First-principles data

[PBEsol] La-Co-In compound LaCoIn5 [P4/mmm, no. 123]: V/N = 22.7 Å^3/atom
[PBEsol] potassium cadmium tin sulfide (K2CdSnS4) [I-4, no. 82], at 2 GPa: V/N = 25.9 Å^3/atom
[MACE-MPA-0+D3(BJ) (machine-learned potential)] trirutile MgTa2O6, ε_[110] = +1.6%, uniaxial: V/N = 11.7 Å^3/atom; vs measured: unstrained MgTa2O6 (P42/mnm): volume = 11.38 Å³/atom (diffraction)
[HSE06] Ta4Pt [R-3m]: V/N = 17.3 Å^3/atom
[LDA] L12 TiPt3 [Pm-3m]: V/N = 14.5 Å^3/atom; vs measured: volume = 14.80 Å³/atom (diffraction)
[r²SCAN] Sc-Au-In compound Sc4Au3In [R-3m, no. 166], at 3 GPa: V/N = 19.5 Å^3/atom
[SevenNet-l3i5 (machine-learned potential)] B2NP [R3m, no. 160], biaxial ε∥ = +1.5%, (10-10) plane: V/N = 8.2 Å^3/atom
[r²SCAN] AgHgAsO4 [I-4, no. 82]: V/N = 16.9 Å^3/atom
[PET-OMat-S (machine-learned potential)] barium cobalt gold nitride (Ba2CoAuN) [P4/mmm, no. 123]: V/N = 24.1 Å^3/atom
[HSE06] lanthanum oxide (La4O) [Pm-3m, no. 221], biaxial ε∥ = -0.8%, (110) plane: V/N = 28.2 Å^3/atom
[Stillinger-Weber (force field)] Cd6SSeTe4 [P3m1, no. 156]: V/N = 31.3 Å^3/atom
[MACE-MPA-0 (machine-learned potential)] antiperovskite Sr3SnO [Pm-3m], +1.2% biaxial strain in the (001) plane: V/N = 28.0 Å^3/atom
[rVV10] BN [P-6m2, no. 187], ε_[0001] = +0.5%, uniaxial: V/N = 9.1 Å^3/atom; vs measured: unstrained BN (F-43m): volume = 5.91 Å³/atom (diffraction)
[PBEsol] tungsten vanadium nitride (WVN) [P2/m, no. 10]: V/N = 11.0 Å^3/atom
[HSE06+D3(BJ)] Cu2SnSiO6 [Pmm2, no. 25] (remark: not the ground state): V/N = 11.7 Å^3/atom
[PBEsol+D3(BJ)] strontium calcium oxide (SrCa3O4) [Pm-3m, no. 221], biaxial ε∥ = +1%, (001) plane: V/N = 14.3 Å^3/atom
[r²SCAN] palladium platinum silver sulfide (PdPt3Ag2S6) [C2/m, no. 12]: V/N = 18.7 Å^3/atom
[GFN1-xTB (tight binding)] In4P3As [P3m1, no. 156]: V/N = 27.0 Å^3/atom
[r²SCAN+SOC] BaBr3 [P-1]: V/N = 40.6 Å^3/atom
[PBEsol] molybdenum phosphide (MoP2) [C2/m, no. 12], at 12 GPa: V/N = 13.5 Å^3/atom
[optB88-vdW] RbKSrCaSb2 [Pmm2, no. 25]: V/N = 42.0 Å^3/atom
[HSE06] CaAg5Mg [I-4m2]: V/N = 20.4 Å^3/atom
[HSE06] GeSiCSn [P-4m2, no. 115]: V/N = 18.1 Å^3/atom
[SCAN+rVV10] hafnium tantalum nitride (HfTa2N) [P4/nmm, no. 129], at 6 GPa: V/N = 14.3 Å^3/atom